First-principles data

tetragonal La2Ru4ZnSn3 (space group P-4m2) by DFT (PBEsol) → N(E) within ~0.2 eV of E_F 0.504 states/eV per atom
rhombohedral Sn2Se3 (space group R-3m) by DFT (LDA) → second-order elastic constant C33 49.95 GPa, second-order elastic constant C44 9.36 GPa, Poisson's ratio from the Hill-averaged bulk and shear moduli 0.342
rhombohedral ZnGaSbTe (space group R3m) by r²SCAN+D3(BJ)-ATM → calculated energy band gap 0.93 eV
orthorhombic K2PdO2 (space group Cmc21) by DFT (PBEsol) → ε_s 8.8
orthorhombic Ti4C3N (space group Cmmm) by DFT (r2SCAN) → N(E) within ~0.2 eV of E_F 0.210 states/eV per atom
trigonal YGa3Al2 (space group P-3m1) by DFT (r2SCAN) → calculated energy band gap 0.00 eV
cubic MgSiF6 (space group Fm-3m) by PET-MAD-S 1.6 (machine-learned potential) (remark: without LO-TO splitting) → top zone-centre optical mode 736 cm-1
tetragonal CaMnSn (space group P4/nmm) by hybrid DFT (HSE06) (remark: not the ground state) → min. optical phonon freq. at Γ (imag. as negative) 84.39 cm-1
TiAl3-type Pd3In, +0.75% axial strain in the [110] direction by DFT (r2SCAN) → min. optical phonon freq. at Γ (imag. as negative) 131.3 cm-1
monoclinic Si2Ge3C (space group Cm) by PET-OMAD-S (machine-learned potential) → V/N 17.3 A^3/atom
tetragonal Pt4Ag6LiAu (space group I4/mmm) by vdW-DF (remark: doubtful: it includes the strain energy of another functional's geometry) → E_form 0.01 eV per atom
A7 Sb, (11-20) biaxial strain, ε = -1% by r²SCAN+D3(BJ)-ATM → V/N 30.3 A^3/atom; vs observed: unstrained Sb (R-3m): volume 30.20 Å³/atom (diffraction)
monoclinic CsTlSe (space group C2/m) by AM05 → V/N 41.8 A^3/atom
orthorhombic Sc4NSe3 (space group Cmmm) by WC → V/N 17.6 A^3/atom
tetragonal MgCdHgSe3 (space group P-4m2) by DFT (PBEsol) → Debye temperature (elastic) 177.9 K
tetragonal Sc3RuAg2 (space group P4/mmm), +2% axial strain along [001] at fixed cross-section by DFT (r2SCAN) → N(E) within ~0.2 eV of E_F 0.642 states/eV per atom, energy difference ΔE with respect to the unstrained lattice 3.265 meV atom⁻¹, uniaxial stress σ (positive in tension) 2.556 GPa
rhombohedral NaSrP (space group R-3m) by DFT (PBEsol) → incompressibility 34 GPa
HfNi5 (space group F-43m) by r²SCAN+rVV10 → magnetization M 0.24 μB per atom
K2RbBiF6 (space group R3) by DFT (r2SCAN) → E_form -2.83 eV per atom
trigonal Cd7HgSe8 (space group P3m1) by PET-MAD-S 1.6 (machine-learned potential) → second-order elastic constant C44 13.39 GPa, Poisson's ratio from the Hill-averaged bulk and shear moduli 0.352, longitudinal acoustic velocity (polycrystalline average) 3.453 km/s, shear sound speed (polycrystalline) 1.652 km/s, Debye temperature (elastic) 180.1 K
monoclinic TiHfTaGe6 (space group P2), at 4.5 gigapascals by N12 → N(E) within ~0.2 eV of E_F 0.294 states/eV per atom
orthorhombic Ba2Zn4Al2SiGe (space group Amm2) by DFT (PBEsol) → E_form -0.32 eV per atom
monoclinic GaScIn2N4 (space group Cm), (100) biaxial strain, ε = +1% by MACE-MPA-0 (machine-learned potential) (remark: without LO-TO splitting) → top zone-centre optical mode 542 cm-1
Ge4SF6 (space group R3) by rVV10 → incompressibility 21 GPa
trigonal W3TaSi2C6 (space group P3m1) by MACE-MPA-0 (machine-learned potential) → V/N 12.1 A^3/atom
trigonal Ga3Al2BAs6 (space group P3m1), (0001) biaxial strain, ε = +1.6% by PET-OMAD-S (machine-learned potential) → V/N 21.8 A^3/atom
rhombohedral In2Al3P4Sb (space group R3m) by hybrid DFT (HSE06) → calculated minimum direct band gap 1.290 eV
tetragonal NaAlSnO4 (space group I-4) by hybrid DFT (HSE06) (remark: doubtful) → harmonic average of the effective mass of holes over crystal directions 4.503 m0
tetragonal Hf2TiC3 (space group I4/mmm) by WC → N(E) within ~0.2 eV of E_F 0.141 states/eV per atom
tetragonal HfNiSi2 (space group P4/nmm) by DFT (PBEsol) → V/N 14.5 A^3/atom
monoclinic ScWN3 (space group P21/m) by PET-OMAD-S (machine-learned potential) → E_form -1.05 eV per atom
1T-NbSe2 (space group P-3m1) by r²SCAN+D3(BJ) → V/N 21.9 A^3/atom; vs observed: NbSe2 (P-6m2): volume 21.56 Å³/atom (diffraction)